Calculated properties

HSE06 hybrid DFT run on cadmium gallate spinel finished: theoretical minimum direct band gap = 3.50 eV, theoretical Eg^SOC = 3.40 eV; vs lab value: band gap 3.5 eV (powder, diffuse reflectance)
HSE06 hybrid DFT run on BaPtO3 [P63/mmc] finished: theoretical minimum direct band gap = 1.62 eV, theoretical Eg^SOC = 1.44 eV
HSE06 hybrid DFT run on beta-strontium orthosilicate [P21/c, #14] finished: theoretical minimum direct band gap = 6.37 eV
HSE06 hybrid DFT run on HfNNbO3 [P21, #4] finished: theoretical minimum direct band gap = 3.87 eV
HSE06 hybrid DFT run on Ag3KO24Ru2S6 [P-1, #2] finished: theoretical minimum direct band gap = 1.66 eV
r²SCAN+U run on Mn2O3 [Pbca] finished: theoretical minimum direct band gap = 0.11 eV; vs lab value: Mn2O3 (ζ, perovskite, P-1): band gap 0.45 eV (direct)
HSE06 hybrid DFT run on dibismuth trimolybdenum dodecaoxide [Pbcn, #60] finished: theoretical minimum direct band gap = 4.43 eV, theoretical Eg^SOC = 3.60 eV; vs lab value: Bi2Mo3O12 (P21/c): band gap 2.88 eV
HSE06 hybrid DFT run on O8SnZr3 [P-43m, #215] finished: theoretical minimum direct band gap = 5.81 eV, theoretical Eg^SOC = 5.77 eV
HSE06 hybrid DFT run on AcAsS [Pnma, #62] finished: theoretical minimum direct band gap = 1.02 eV, theoretical Eg^SOC = 0.98 eV
HSE06 hybrid DFT run on S7Se2 [P3121, #152] finished: theoretical minimum direct band gap = 2.85 eV
HSE06 hybrid DFT run on LiY2AgTe4 [P-4] finished: theoretical minimum direct band gap = 1.39 eV
HSE06 hybrid DFT run on Sn3O2I2 [Pnma] finished: theoretical minimum direct band gap = 2.16 eV, theoretical Eg^SOC = 1.91 eV
HSE06 hybrid DFT run on In4Hf3O12 [P-1] finished: theoretical minimum direct band gap = 4.32 eV, theoretical density = 8.46 g/cm³, E_compound − E_competing phases = 58 meV/atom
HSE06 hybrid DFT run on Ca2S4Sn [Cmmm, #65] finished: theoretical minimum direct band gap = 2.06 eV
r²SCANh run on ordered CdTe0.75Se0.25 [I-42m, #121] finished: theoretical minimum direct band gap = 1.56 eV, theoretical Eg^SOC = 1.32 eV, theoretical density = 5.64 g/cm³, E_compound − E_competing phases = 7 meV/atom
HSE06 hybrid DFT run on AlO6Sc3 [Ia-3, #206] finished: theoretical minimum direct band gap = 4.85 eV, theoretical density = 3.88 g/cm³, E_compound − E_competing phases = 61 meV/atom
HSE06 hybrid DFT run on MgAl2SnN4 [Pmn21] finished: theoretical minimum direct band gap = 3.61 eV
HSE06 hybrid DFT run on As2Ca4GaNaTe3 [P21/c, #14] finished: theoretical minimum direct band gap = 1.98 eV, theoretical Eg^SOC = 1.78 eV
HSE06 hybrid DFT run on AlBeC3ScSi [P63mc, #186] finished: theoretical minimum direct band gap = 2.08 eV
r²SCANh run on IrNb7O40ReTa7 [P1, #1] finished: theoretical minimum direct band gap = 2.19 eV, theoretical Eg^SOC = 1.90 eV, E_compound − E_competing phases = 67 meV/atom
HSE06 hybrid DFT run on CaMgTe2 [I41/amd, #141] finished: theoretical minimum direct band gap = 2.21 eV, theoretical Eg^SOC = 1.80 eV
HSE06 hybrid DFT run on scandium niobate [C2/m, #12] finished: theoretical minimum direct band gap = 5.31 eV; vs lab value: ScNbO4 (monoclinic wolframite-type, P2/c): band gap 4.8 eV (powder, UV-vis diffuse reflectance)
HSE06 hybrid DFT run on lanthanum(III) molybdate [C2/c, #15] finished: theoretical minimum direct band gap = 5.10 eV, theoretical Eg^SOC = 5.09 eV; vs lab value: band gap 3.6 eV (crystalline La2Mo3O12 with isolated MoO4 tetrahedra, powder, diffuse reflectance)
HSE06 hybrid DFT run on MgWN2 [P-6m2] finished: theoretical minimum direct band gap = 1.93 eV, theoretical Eg^SOC = 1.06 eV